We ran PET-MAD-S 1.6+D3(BJ) (machine-learned potential) on rock-salt SrS (uniaxial strain ∥ [111]: +2.4%) and found that its orientation-averaged phonon thermal conductivity at 300 K is 12.61 W m-1 K-1, its phonon thermal conductivity perpendicular to the c-axis at 300 K is 12.62 W m-1 K-1, its lattice thermal conductivity in the c direction at 300 K is 12.61 W m-1 K-1 and its average lattice thermal conductivity of the isotopically pure crystal at 300 K is 12.71 W m-1 K-1.

We ran PET-OMat-S+D3(BJ) (machine-learned potential) on tetragonal InAl2As3 (indium aluminum arsenide) (I-4m2) and found that its orientation-averaged phonon thermal conductivity at 300 K is 19.92 W m-1 K-1, its phonon thermal conductivity perpendicular to the c-axis at 300 K is 22.78 W m-1 K-1 and its average lattice thermal conductivity of the isotopically pure crystal at 300 K is 19.94 W m-1 K-1.

Experimentally, NaBr (Fm-3m) has a thermal conductivity of 2.8 W/(m K) (300 K). We ran PBEsol on rock-salt NaBr (Fm-3m) and found that its orientation-averaged phonon thermal conductivity at 300 K is 2.943 W m-1 K-1 and its average lattice thermal conductivity of the isotopically pure crystal at 300 K is 2.959 W m-1 K-1.

We ran PET-MAD-S 1.6+D3(BJ) (machine-learned potential) on 2H-MoSSe (P6_3mc) (ε_biax = +1% in the (0001) plane) and found that its orientation-averaged phonon thermal conductivity at 300 K is 36.98 W m-1 K-1, its phonon thermal conductivity perpendicular to the c-axis at 300 K is 54.57 W m-1 K-1, its lattice thermal conductivity in the c direction at 300 K is 1.798 W m-1 K-1 and its average lattice thermal conductivity of the isotopically pure crystal at 300 K is 41.15 W m-1 K-1.

We ran PET-OMat-S+D3(BJ) (machine-learned potential) on cubic ordered AlAs0.25P0.75 (P-43m) (remark: doubtful) and found that its orientation-averaged phonon thermal conductivity at 300 K is 49.07 W m-1 K-1 and its average lattice thermal conductivity of the isotopically pure crystal at 300 K is 49.07 W m-1 K-1.

We ran PET-MAD-S 1.6 (machine-learned potential) on trigonal GaBP2 (P3m1) (under 1.5 GPa pressure) and found that its orientation-averaged phonon thermal conductivity at 300 K is 67.06 W m-1 K-1, its phonon thermal conductivity perpendicular to the c-axis at 300 K is 70.12 W m-1 K-1, its lattice thermal conductivity in the c direction at 300 K is 60.95 W m-1 K-1 and its average lattice thermal conductivity of the isotopically pure crystal at 300 K is 72.37 W m-1 K-1.

We ran PET-OMat-S (machine-learned potential) on orthorhombic Si2N2O (Cmc2_1) and found that its orientation-averaged phonon thermal conductivity at 300 K is 71.09 W m-1 K-1 and its average lattice thermal conductivity of the isotopically pure crystal at 300 K is 72.18 W m-1 K-1.

In the lab, SiO2 (amorphous, fused silica) at ambient pressure shows a thermal conductivity of 1.4 W/(m K) (bulk). In the lab, SiO2 (quartz, P3121) at ambient pressure shows a thermal conductivity of 6.82 W/(m K) (single crystal, in the basal plane, 273 K) and a thermal conductivity of 11 W/(m K) (single crystal, along c, 273 to 290 K). We ran PET-OMat-S (machine-learned potential) on beta-cristobalite SiO2 (I-42d) (under 4 GPa pressure) and found that its orientation-averaged phonon thermal conductivity at 300 K is 27.05 W m-1 K-1, its phonon thermal conductivity perpendicular to the c-axis at 300 K is 28.58 W m-1 K-1, its lattice thermal conductivity in the c direction at 300 K is 23.97 W m-1 K-1 and its average lattice thermal conductivity of the isotopically pure crystal at 300 K is 27.14 W m-1 K-1.

Measurements on unstrained ZnS (F-43m) find a thermal conductivity of 27 W/(m K) (m-ZnS grade). Measurements on unstrained ZnS (cubic, F-43m) find a thermal conductivity of 26.6 W/(m K) (single crystal, 298 K). Measurements on unstrained ZnS (zincblende, F-43m) find a thermal conductivity of 26.5 W/(m K) (273 K). When zinc-blende ZnS (F-43m) (-1% uniaxial strain along [111]) is calculated with PET-MAD-S 1.6 (machine-learned potential), the orientation-averaged phonon thermal conductivity at 300 K is 44.54 W m-1 K-1, the phonon thermal conductivity perpendicular to the c-axis at 300 K is 46.04 W m-1 K-1, the lattice thermal conductivity in the c direction at 300 K is 41.55 W m-1 K-1 and the average lattice thermal conductivity of the isotopically pure crystal at 300 K is 51.33 W m-1 K-1.

When PbFCl-type CaFCl (ε_biax = -1.5% in the (001) plane) is calculated with PET-OMat-S (machine-learned potential), the orientation-averaged phonon thermal conductivity at 300 K is 2.956 W m-1 K-1, the phonon thermal conductivity perpendicular to the c-axis at 300 K is 3.674 W m-1 K-1, the lattice thermal conductivity in the c direction at 300 K is 1.521 W m-1 K-1 and the average lattice thermal conductivity of the isotopically pure crystal at 300 K is 2.978 W m-1 K-1.

When Na2HgO2 (I4/mmm) (at 5 GPa) is calculated with PET-OMAD-S (machine-learned potential), the orientation-averaged phonon thermal conductivity at 300 K is 9.268 W m-1 K-1, the phonon thermal conductivity perpendicular to the c-axis at 300 K is 9.189 W m-1 K-1, the lattice thermal conductivity in the c direction at 300 K is 9.425 W m-1 K-1 and the average lattice thermal conductivity of the isotopically pure crystal at 300 K is 9.341 W m-1 K-1.

In experiments on BP (F-43m), the thermal conductivity is 540 W/(m K). When zinc-blende BP is calculated with PBEsol, the orientation-averaged phonon thermal conductivity at 300 K is 498.4 W m-1 K-1 and the average lattice thermal conductivity of the isotopically pure crystal at 300 K is 557.8 W m-1 K-1.

We ran PET-MAD-S 1.6 (machine-learned potential) on tetragonal ordered CdS0.5Se0.5 (P-4m2) (uniaxial strain ∥ [001]: +2%) and found that its orientation-averaged phonon thermal conductivity at 300 K is 9.439 W m-1 K-1, its phonon thermal conductivity perpendicular to the c-axis at 300 K is 9.202 W m-1 K-1, its lattice thermal conductivity in the c direction at 300 K is 9.912 W m-1 K-1 and its average lattice thermal conductivity of the isotopically pure crystal at 300 K is 9.736 W m-1 K-1.

When tetragonal B2AsSb (P-4m2) (ε_biax = -2.25% in the (001) plane) is calculated with PET-OMAD-S+D3(BJ) (machine-learned potential), the orientation-averaged phonon thermal conductivity at 300 K is 182.9 W m-1 K-1, the phonon thermal conductivity perpendicular to the c-axis at 300 K is 202.7 W m-1 K-1, the lattice thermal conductivity in the c direction at 300 K is 143.3 W m-1 K-1 and the average lattice thermal conductivity of the isotopically pure crystal at 300 K is 204.0 W m-1 K-1.

As measured, CaCO3 (R-3c) has a thermal conductivity of 4.5 W/(m K) (calcite, ceramic, 298 K), a thermal conductivity of 4.64 W/(m K) (in the basal plane, 273 K) and a thermal conductivity of 5.5 W/(m K) (calcite, along c, 273 K). We ran PBEsol on calcite (CaCO3) and found that its orientation-averaged phonon thermal conductivity at 300 K is 3.048 W m-1 K-1, its phonon thermal conductivity perpendicular to the c-axis at 300 K is 3.042 W m-1 K-1, its lattice thermal conductivity in the c direction at 300 K is 3.059 W m-1 K-1 and its average lattice thermal conductivity of the isotopically pure crystal at 300 K is 3.055 W m-1 K-1.

When B3 BeSe is calculated with PBEsol, the orientation-averaged phonon thermal conductivity at 300 K is 109.9 W m-1 K-1 and the average lattice thermal conductivity of the isotopically pure crystal at 300 K is 268.3 W m-1 K-1.